Simulation summary

LiCaHfNbO6 (F-43m) | PBEsol | V/N: 13 Å3/atom
CoIrAl2 (Pmma) | r²SCAN | average DOS within approximately ±0.2 eV of the Fermi level: 0.308 states/eV per atom
vacancy-ordered double perovskite cesium hexachlorotellurate(IV), +1% (001) biaxial strain | r²SCAN | total (electronic + ionic) dielectric constant: 7
Ni2 Ru1 Si6 (P-3m1, No. 164), +0.8% (0001) biaxial strain | PET-OMat-S (machine-learned potential) | strain-induced change in total energy: 1.086 meV per atom | half-trace of the in-plane stress tensor (compression negative): 1.636 GPa
ordered NbW0.75Mo0.25 (Pm, No. 6), -4.5% (001) biaxial strain | PET-MAD-S 1.6 (machine-learned potential) | V/N: 16 Å3/atom
rock-salt titanium(IV) carbide, external pressure of 3 GPa | r²SCAN | V/N: 10 Å3/atom [experimental value: TiC (Fm-3m) at ambient pressure: volume 10.13 Å³/atom (diffraction)]
Co4 Fe2 In1 Si1 (R-3m, No. 166) | r²SCAN | average DOS within approximately ±0.2 eV of the Fermi level: 0.162 states/eV per atom | spin polarization near the Fermi level: 88.47 % | maximum local spin moment: 2.998 μ_B
Al1 La1 Se3 (I-4m2, No. 119) | PBEsol (remark: doubtful: the cell is unstable against strain in DFT) | second-order elastic constant C11: 110.0 GPa | second-order elastic constant C12: 47.63 GPa | second-order elastic constant C13: 28.06 GPa | second-order elastic constant C33: 111.9 GPa | second-order elastic constant C44: -11.60 GPa